PBE+rVV10L+U run on Cr₃VO₄Br₄, nanosheet finished: largest spin moment on one atom = 3.094 μB
DFT (LDA) run on CuNi (P-6m2, no. 187) (remark: doubtful) finished: largest spin moment on one atom = 0.000 μB
DFT-r2SCAN run on β-potassium carbonate, neutral point defect Cuᵢ, 36-atom simulation cell (remark: doubtful: the result may have an error that comes from the set-up or the analysis) finished: largest spin moment on one atom = 0.115 μB
DFT-PBEsol run on Hf₂ZrBa₃O₉ (P4/mmm, no. 123), neutral point defect Va_Ba (site 1 of 2), 30-atom simulation cell finished: largest spin moment on one atom = 0.133 μB
DFT-r2SCAN run on paraelectric cesium dihydrogen phosphate, neutral point defect Oᵢ, 32-atom simulation cell (remark: doubtful: the cell's symmetry or starting geometry may have kept it from a lower structure) finished: largest spin moment on one atom = 1.506 μB
DFT-HSE06 run on HfV2TiO8 (Pmmm) finished: largest spin moment on one atom = 0.827 μB
PBE+U run on NiAs₂O₆ (P-31m, no. 162) finished: largest spin moment on one atom = 1.803 μB; vs measured: ordered moment = 2.11 μB (for Ni, neutron powder diffraction)
DFT-HSE06 run on RuTiCa₂Ba₂O₈ (Amm2, no. 38) finished: largest spin moment on one atom = 1.138 μB
PBE+D3(BJ) run on K4SrSe2F2 (P4/mmm), Sb substituting for Se (4-fold site), 12.5% Sb (remark: doubtful) finished: largest spin moment on one atom = 0.278 μB
DFT-PBEsol run on sodium hydride (NaH) (I4/mmm, no. 139), point defect Ba_Na, doped at 1 in 16, biaxially strained by +1% in the (001) plane finished: largest spin moment on one atom = 0.186 μB
DFT-PBEsol run on Sn2Se3S, Ga substituting for Sn (next to 6 Se) in a sheet, 1 in 12 finished: largest spin moment on one atom = 0.076 μB
DFT-PBE run on PtMnSe₂S₂, nanosheet finished: largest spin moment on one atom = 3.019 μB, energy of mixing from MnPtS4 and MnPtSe4 as such sheets = 2.374 meV/atom